{"compound": "AgPS", "space_group": "Pnma, no. 62", "system": "ε_biax = +1.2% in the (001) plane", "method": "LAK", "computed electronic band gap [eV]": 0.60}
{"compound": "CdCaO₂", "space_group": "P4/mmm, no. 123", "method": "GW (G₀W₀@r²SCAN)", "computed electronic band gap [eV]": 1.68, "expt.": "Cd0.5Ca0.5O (alloy, Fm-3m): optical gap 2.83 eV"}
{"compound": "ZnAgLiGeTe₄", "space_group": "I4̄, no. 82", "method": "hybrid DFT (HSE06)", "computed electronic band gap [eV]": 0.91}
{"compound": "CaCsP", "space_group": "P4/nmm, no. 129", "system": "ε_biax = +1% in the (001) plane", "method": "SCAN0", "computed electronic band gap [eV]": 3.12}